First-principles data

At the HSE06 level, LuTaO<sub>4</sub> (space group P2/c) shows a volume of 12.4 Å^3/atom. In the lab, it shows a volume of 11.92 Å³/atom (diffraction).
At the PBEsol level, Mg<sub>2</sub>AgInSe<sub>4</sub> (space group I-42m) (at p = 3 GPa) shows a volume of 25.3 Å^3/atom.
According to PBEsol, Ge<sub>6</sub>SiO<sub>8</sub> (space group F-43m) has a volume of 15.8 Å^3/atom.
According to r2SCAN+D3(BJ), Sn<sub>3</sub>PtS<sub>4</sub>Se<sub>2</sub>Te<sub>2</sub> (space group P1) has a volume of 25.0 Å^3/atom.
At the MS1 level, Sn3S2Se (space group Immm) shows a volume of 25.5 Å^3/atom.
According to PBEsol, ordered NaCaAs<sub>0.25</sub>P<sub>0.75</sub> (space group P-43m) has a volume of 25.7 Å^3/atom.
At the PBEsol level, ordered Ga<sub>1.5</sub>Al<sub>0.5</sub>NAs (space group P3m1) shows a volume of 16.3 Å^3/atom.
According to MACE-MPA-0 (machine-learned potential), Mo2WN6 (space group C222) has a volume of 21.3 Å^3/atom.
At the PBEsol level, Cd<sub>2</sub>SiSeS<sub>3</sub> (space group P1) shows a volume of 23.2 Å^3/atom.
At the PBEsol level, NaScS<sub>2</sub>O<sub>8</sub> (space group P-3m1) shows a volume of 13.2 Å^3/atom.
At the PBEsol level, Ca<sub>2</sub>Hf<sub>3</sub>O<sub>8</sub> (space group C2/m) shows a volume of 13.9 Å^3/atom.
According to rVV10, ordered Hf<sub>0.5</sub>Zr<sub>0.5</sub>SnS<sub>4</sub> (space group Cm) has a volume of 23.5 Å^3/atom.
According to PBEsol, Zn2Al (space group Cmmm) has a volume of 14.9 Å^3/atom.
At the r2SCAN level, ordered PbGe<sub>0.5</sub>Si<sub>0.5</sub>Te<sub>4</sub> (space group C2/m) shows a volume of 34.9 Å^3/atom.
According to N12, Lu<sub>4</sub>CS<sub>3</sub> (space group I4/mmm) has a volume of 17.9 Å^3/atom.
According to r2SCAN+D3(BJ), AuNCO (space group P2<sub>1</sub>/m) has a volume of 15.1 Å^3/atom.
At the PET-OMAD-S (machine-learned potential) level, PbTe<sub>2</sub> (space group Pa-3) shows a volume of 37.0 Å^3/atom.
At the HSE06 level, Cs<sub>2</sub>SrMnI<sub>4</sub>Br<sub>2</sub> (space group I4/mmm) shows a volume of 43.1 Å^3/atom.
At the MACE-MPA-0 (machine-learned potential) level, Ce4Mn4SiGe3 (space group I4mm) (at 5 GPa) shows a volume of 18.1 Å^3/atom.
According to PET-OMat-S (machine-learned potential), ordered Ge<sub>0.2</sub>Si<sub>0.8</sub> (space group Imm2) has a volume of 21.0 Å^3/atom.
At the r2SCAN+SOC level, Sr<sub>2</sub>ZnBi<sub>2</sub> (space group Cmc2<sub>1</sub>) shows a volume of 34.1 Å^3/atom.
According to HSE06, Cs<sub>3</sub>Au<sub>2</sub>Cl<sub>2</sub>Br<sub>3</sub> (space group I4/mmm) has a volume of 37.9 Å^3/atom.
According to r2SCAN, La<sub>2</sub>NiPdMn<sub>2</sub>Ge<sub>4</sub> (space group C222) has a volume of 19.0 Å^3/atom.
According to HSE06, La<sub>5</sub>Si<sub>2</sub>O<sub>12</sub> (space group C2/m) has a volume of 14.3 Å^3/atom.